At the r2SCAN+rVV10 level, cubic ZnSr₃N (space group Pm-3m) shows an elastic tensor component C11 of 86.9 GPa, an elastic tensor component C12 of 17.5 GPa and an elastic tensor component C44 of 32.2 GPa.
At the r2SCAN+rVV10 level, orthorhombic Ag₂Te₃ (space group Immm) shows an enthalpy of formation of 0.05 eV atom⁻¹.
According to DFT (r2SCAN), orthorhombic Cu₁₀LaBa (space group Pmmm) has an unscreened free-carrier plasma energy ħω_p of 4.29 eV, a minimum principal-axis bare plasma energy ħω_p,min of 3.37 eV, a plasmonic figure of merit −ε′/ε″ at 633 nm of 0.66, a solar absorptance αs (opaque) of 33 %, a daylight transmission at 10 nm thickness of 40 % and a hyperbolic bandwidth of 0.00 eV.
According to DFT (r2SCAN), tetragonal AuCa₂SrN (space group P4/mmm) has a lightness (L*) of 47, a CIELAB a* (+ red, − green) of 12, a CIE b* of -19 and a C*ab of 23.
According to DFT (r2SCAN), orthorhombic In₄Au₂Sr (space group Cmmm) has an enthalpy of formation of -0.43 eV atom⁻¹.
At the DFT (r2SCAN) level, monoclinic SnAgPd₄ (space group C2/m) shows a lightness (L*) of 80, a CIELAB a* (+ red, − green) of 1, a CIE b* of 6 and a C*ab of 6.
At the r2SCAN+U shifted to the HSE06 gap level, rhombohedral SnHfNi₂O₆ (space group R3) shows a direct optical absorption onset E_onset at 1 μm⁻¹ of 4.97 eV, a computed onset–gap separation (E_onset − E_gap) of 0.43 eV, a direct optical absorption onset E_onset at 10 μm⁻¹ of 5.19 eV, an absorption coefficient at 589 nm from direct transitions of 0.00 per μm and an ideal PCE at 0.5 μm absorber thickness (direct transitions only) of 0.0 %.
According to DFT (r2SCAN), tetragonal Nb₂Ta₃Cu₁₅S₂₀ (space group P-42m) has a principal EFG component Vzz at the Nb site of -0.076 ×10²¹ V/m², a quadrupole asymmetry parameter for niobium of 0.32, a magnitude of CQ(Nb) of 0.591 MHz and a highest NQR transition frequency for Nb of 0.098 MHz.
At the DFT (r2SCAN) level, monoclinic In₄Sc₃La₂ (space group P2₁/c) shows a D(EF) of 0.59 per eV per atom.
According to r2SCAN with spin–orbit coupling, monoclinic HgPb₂O₂I₂ (space group C2/m) has a spin splitting ΔEVB of 0.00 meV, a valence-band spin-splitting coefficient α of 0.00 eV Å, a conduction-band spin splitting of 0.00 meV and a linear spin-splitting coefficient of the conduction band of 0.00 eV Å.
At the DFT (r2SCAN) level, tetragonal Al₅RuY (space group P4/mmm) shows a D(EF) of 0.32 per eV per atom.
At the DFT (r2SCAN) level, hexagonal GaMgY (space group P-62m) shows a mean atoms-in-molecules (AIM) charge on Y of 1.51 e, a mean atoms-in-molecules (AIM) charge on Mg of 1.38 e and a mean atoms-in-molecules (AIM) charge on Ga of -2.89 e.
According to r2SCAN+rVV10, monoclinic PuCe₂Na₃Te₆ (space group C2/m) has an enthalpy of formation of -1.49 eV atom⁻¹.
Experiment gives Na2MoO2F4·H2O (P212121) a volume of 12.48 Å³/atom (173 K, diffraction). According to r2SCAN+rVV10, Na2MoO2F4·H2O (space group P212121) has a volume of 11.7 A^3/atom.
At the DFT (r2SCAN) level, tetragonal TiGeSb (space group P4/nmm) shows a mean atoms-in-molecules (AIM) charge on Ti of 1.29 e, a mean atoms-in-molecules (AIM) charge on Ge of -0.57 e and a mean atoms-in-molecules (AIM) charge on Sb of -0.72 e.
At the DFT (r2SCAN) level, monoclinic Ga₂Zn₈Au (space group C2/m) shows a principal EFG component Vzz at the Ga site of 1.65 ×10²¹ V/m², a quadrupole asymmetry parameter for gallium of 0.57, a magnitude of CQ(Ga) of 6.80 MHz and a highest NQR transition frequency for Ga of 3.58 MHz.